NiLaBN (space group P4/nmm, #129); GGA-PBE; lattice constant a: 3.751 Å; lattice constant c: 7.447 Å [expt.: a = 3.72, c = 7.59 Å]
FeCo2PtNi4 (space group P-4m2); GGA-PBEsol; lattice constant a: 3.560 Å; lattice constant c: 7.024 Å
8H-zinc sulfide (space group P6$_3$mc, #186), N$_{\mathrm{S}}$ (site 4 of 4), doped with 12.5% nitrogen; GGA-PBEsol; lattice constant a: 3.738 Å; lattice constant c: 24.48 Å; mean distance from the doped site to its 4 nearest neighbours: 2.287 Å; change in volume per atom: -3.435 %
Cu$_3$Pd (space group P4/mmm, #123), Au$_{\mathrm{Pd}}$, 12.5% Au-doped, under -2% (001) epitaxial strain; GGA-PBEsol; lattice constant a: 3.583 Å; lattice constant c: 3.775 Å; mean distance from the doped site to its 12 nearest neighbours: 2.600 Å; change in volume per atom: 0.518 %
BaCuF4 (space group Cmc21); GGA-PBEsol; lattice constant a: 4.240 Å; lattice constant b: 14.26 Å; lattice constant c: 5.679 Å [expt.: a = 4.476, b = 13.972, c = 5.551 Å (on the paper's own axes)]
CaF2-type nickel disilicide, Co$_{\mathrm{Ni}}$, 1/16 substitution; GGA-PBEsol; lattice constant a: 5.380 Å; mean distance from the doped site to its 8 nearest neighbours: 2.308 Å; change in volume per atom: -0.358 %
Re$_2$Ta (space group I4/mmm, #139), Nb$_{\mathrm{Re}}$, 1/18 substitution; GGA-PBEsol; lattice constant a: 3.151 Å; lattice constant c: 9.439 Å; mean distance from the doped site to its 8 nearest neighbours: 2.746 Å; change in volume per atom: 0.555 %
Hf3ZrO8 (space group Pmm2), Si substituting for Hf (site 2 of 2), 1 in 6; GGA-PBEsol; lattice constant a: 3.500 Å; lattice constant b: 7.158 Å; lattice constant c: 5.189 Å; mean distance from the doped site to its 4 nearest neighbours: 1.688 Å; change in volume per atom: -0.997 %
ordered Cd$_{0.25}$Mg$_{0.75}$F$_2$ (space group C2/m, #12), O$_{\mathrm{F}}$ (site 3 of 3), doped with 6.25% oxygen; r2SCAN meta-GGA; lattice constant a: 9.271 Å; lattice constant b: 6.367 Å; lattice constant c: 4.822 Å; mean distance from the doped site to its 3 nearest neighbours: 2.079 Å; change in volume per atom: 0.583 %
Al$_2$CuNi (space group P4/mmm, #123), Pt$_{\mathrm{Cu}}$, doped with 12.5% platinum; GGA-PBE; lattice constant a: 2.932 Å; lattice constant c: 5.953 Å; mean distance from the doped site to its 8 nearest neighbours: 2.611 Å; change in volume per atom: 0.870 %
IrLaSi$_3$ (space group I4mm, #107), Al$_{\mathrm{Si}}$ (5-fold site), doped with 16.7% aluminum; GGA-PBE; lattice constant a: 4.332 Å; lattice constant c: 9.948 Å; mean distance from the doped site to its 5 nearest neighbours: 2.643 Å; change in volume per atom: 1.769 %
GaInS$_3$ (space group R3c, #161); GGA-PBEsol; lattice constant a: 6.354 Å; lattice constant c: 17.01 Å; density: 4.703 g/cm³; mean distance to the nearest neighbour: 2.416 Å; shortest distance between two atoms: 2.385 Å